Simulation summary

alpha-titanium (space group P6_3/mmc)
functional: LDA
volume: 16.1 Å³ per atom
experiment: volume = 17.66 Å³/atom (diffraction)

AgAl3 (space group Cmmm)
functional: r²SCAN
density of states within about 0.2 eV of the Fermi level: 0.336 states/eV per atom

NiGa2 (space group P-3m1)
functional: r²SCAN
lowest optical phonon at the zone centre (negative if imaginary): 80.65 cm⁻¹

yttrium hexaboride (YB6) (space group Pm-3m), at 2.5 gigapascals
functional: r²SCAN
calculated band gap: 0.00 eV

antifluorite disodium telluride, under biaxial strain of -2.4% in the (001) plane
functional: PBE
calculated smallest direct gap: 2.058 eV

ordered Sn0.75Si0.25O2 (space group Immm)
functional: PBE
formation energy: -1.73 eV per atom

stishovite (silicon(IV) oxide), [110] axis strained uniaxially by +2%
functional: RPBE
calculated smallest direct gap: 5.222 eV
experiment: unstrained SiO2 (P42/mnm): optical gap = 8.75 eV (single crystal, 290 K, optical absorption threshold)

elpasolite caesium silver antimony chloride
functional: PBEsol+D3
hole mass (harmonic mean over directions): 0.394 m_e

GeSi3 (space group P-4m2), +4.5% shear strain between [110] and [001]
functional: PBEsol
lowest optical phonon at the zone centre (negative if imaginary): 113.2 cm⁻¹

hcp elemental lithium
functional: RPBE
resistivity times mean free path, ρλ (in the basal plane): 10.17 10⁻¹⁶ Ω m²
resistivity times mean free path, ρλ (along c): 9.558 10⁻¹⁶ Ω m²

half-Heusler TiNiGe (space group F-43m)
functional: PBEsol
mean electron effective mass: 0.88 electron masses

wurtzite lithium iodide
functional: r²SCAN
volume: 32.7 Å³ per atom
experiment: LiI (Fm-3m): volume = 27.00 Å³/atom (diffraction)

magnesium germanium nitride (MgGeN2) (space group P3m1), under biaxial strain of -3% in the (0001) plane
functional: PBEsol
volume: 11.4 Å³ per atom

Ir2RhPt (space group P4mm)
functional: PBEsol
remark: without LO-TO splitting
highest zone-center phonon frequency: 222 cm⁻¹

HfSiC2 (space group P3m1), [1-100] axis strained uniaxially by -0.8%
functional: PBE
hole mass (harmonic mean over directions): 0.783 m_e
energy relative to the unstrained cell: 0.559 meV/atom
uniaxial stress, positive in tension: -1.666 GPa

ordered Sn0.5Ge0.25Si0.25 (space group P-4m2), under biaxial strain of +3.6% in the (001) plane
functional: PBE
energy relative to the unstrained cell: 18.20 meV/atom
mean in-plane stress, positive in tension: 2.800 GPa